Simulation summary

[DFT-PBEsol] NiAg4 (space group C2/m): mean Ni-site bond distance (CN = 12) = 2.780 Å
[r2SCAN+rVV10] ordered Sn0.375Si0.625 (space group P3m1), on the lattice of Ge3Si5: average DOS within approximately ±0.2 eV of the Fermi level = 0.213 states/eV per atom
[DFT-PBEsol] MgSn3Zn2O6 (space group P3m1): calculated lowest direct band-gap energy E_dir = 0.862 eV
[SevenNet-0 (machine-learned potential)] Au-In-Pb compound Au2In6Pb (space group P-3m1): minimum optical phonon frequency ω_min at the Γ point (imaginary modes negative) = 11.11 1/cm
[DFT-PBEsol] SrRuO3 (SRO) (space group C2/m) (remark: doubtful: it includes the strain energy of another functional's geometry): E_f = -1.86 eV per atom
[DFT-r2SCAN] Ca-Zr-Mn-Co compound CaZrMn2Co2 (space group Imm2) (remark: doubtful: it relaxed to a cell whose proportions differ from the given one's by over 8%): average DOS within approximately ±0.2 eV of the Fermi level = 0.545 states/eV per atom, DOS spin polarization near E_F = -48.04 %, largest local spin magnetic moment μ_spin = 3.433 Bohr magnetons
[RPBE] Mo6InS8 (space group R-3), -0.75% biaxial strain in the (0001) plane (remark: doubtful): average DOS within approximately ±0.4 eV of the Fermi level = 0.522 states/eV per atom
[Tersoff (force field)] ordered Ge0.75Si0.25 (space group R-3m), +0.5% biaxial strain in the (0001) plane: minimum optical phonon frequency ω_min at the Γ point (imaginary modes negative) = 75.70 1/cm
[DFT-PBE] LaLuO3 (lanthanum lutetium oxide) (space group C2/m), +1.5% uniaxial strain along [010] (remark: doubtful): orientationally averaged effective hole mass (harmonic average) = 2.529 mₑ
[DFT-PBE] delta′-niobium mononitride, +0.8% biaxial strain in the (0001) plane: minimum optical phonon frequency ω_min at the Γ point (imaginary modes negative) = 161.4 1/cm
[PET-OMAD-S (machine-learned potential)] W-Ti-Al compound WTiAl10 (space group P312): atomic volume = 15.4 Å³ per atom
[DFT-PBE] CoAgCu4 (space group Cm): atomic volume = 12.9 Å³ per atom
[PET-OMAD-S (machine-learned potential)] Li-Au compound Li3Au (space group Fm-3m): atomic volume = 15.0 Å³ per atom [lab value: volume = 15.64 Å³/atom (diffraction)]
[PET-OMat-S (machine-learned potential)] TiNbAl6 (space group C2/m): VRH shear modulus G = 85.60 GPa, E_Hill = 205.6 GPa
[rev-vdW-DF2] TiMo3Se3Te5 (space group P3m1): E_f = -0.49 eV per atom
[PET-MAD-S 1.6 (machine-learned potential)] hafnium molybdenum titanium nitride HfMoTiN3 (space group Imm2), +3% biaxial strain in the (001) plane: atomic volume = 10.8 Å³ per atom
[EAM (force field)] Pt-Pd compound Pt3Pd (space group Cmmm), +0.5% uniaxial strain along [100]: strain energy E_s = 0.217 meV/atom, applied uniaxial stress (σ > 0 for tension) = 0.903 GPa
[DFT-PBE] PbCu2GeSe4 (space group I-4): atomic volume = 26.2 Å³ per atom
[DFT-r2SCAN] Sn5Si7 (space group Cm), +2% biaxial strain in the (001) plane: unit cell dimension a = 18.60 Å, unit-cell edge length b = 4.241 Å, unit cell dimension c = 8.308 Å, density = 4.118 g/cm³, mean nearest-neighbor separation = 2.502 Å, shortest bond length from Si to its first coordination sphere = 2.381 Å
[DFT-PBEsol] zirconium vanadium nitride ZrV4N5 (space group Immm), on the lattice of ZrTi4N5: average DOS within approximately ±0.2 eV of the Fermi level = 0.754 states/eV per atom
[PET-OMat-S (machine-learned potential)] Ti-Cu-W compound TiCuW2 (space group R3m): atomic volume = 15.6 Å³ per atom
[PET-MAD-S 1.6 (machine-learned potential)] mercury magnesium zinc selenide Hg2MgZn3Se6 (space group Cm): E_f = -0.75 eV per atom
[PET-OMat-S (machine-learned potential)] GeBiSbTe4 (space group P2/m): atomic volume = 31.1 Å³ per atom
[DFT-PBE] AuNaClBr (space group R3m): minimum optical phonon frequency ω_min at the Γ point (imaginary modes negative) = 15.23 1/cm
[DFT-PBEsol] FeMoPBi (space group P3m1), +1.12% shear strain between [0001] and [1-100]: magnetization M = 0.34 μB/atom
[SevenNet-0 (machine-learned potential)] lanthanum bismuth iron oxide LaBiFe2O6 (space group R32), -0.8% biaxial strain in the (0001) plane: atomic volume = 12.3 Å³ per atom
[DFT-PBEsol] alpha-zinc phosphide (space group P42/nmc), +1% biaxial strain in the (001) plane: strain component in the direction normal to (001) = -1.067 %
[DFT (LDA)] titanium molybdenum nitride TiMoN2 (space group P-3m1), +1.5% biaxial strain in the (0001) plane: calculated bandgap energy = 0.00 eV
[LAK] Sb2Se3 (antimony triselenide) (space group Pnma) (remark: doubtful: it includes the strain energy of another functional's geometry): E_f = -0.16 eV per atom [lab value: formation enthalpy = -127.7 kJ/mol (298 K)]
[DFT-r2SCAN] Zr2Ti3N5 (space group C2/m), at 4.5 GPa: unit cell dimension a = 10.27 Å, unit-cell edge length b = 3.092 Å, unit cell dimension c = 7.571 Å, density = 6.286 g/cm³, mean nearest-neighbor separation = 2.118 Å, shortest bond length from Zr to its first coordination sphere = 2.185 Å
[MACE-MPA-0 (machine-learned potential)] lead hafnium tin oxide Pb2HfSnO6 (space group P4/mmm): E_f = -2.11 eV per atom
[DFT-r2SCAN] Cd3SSe2 (space group Cm), -1% uniaxial strain along [001]: unit cell dimension a = 22.33 Å, unit-cell edge length b = 4.297 Å, unit cell dimension c = 6.914 Å, density = 5.280 g/cm³, mean nearest-neighbor separation = 2.591 Å, shortest bond length from Se to its first coordination sphere = 2.635 Å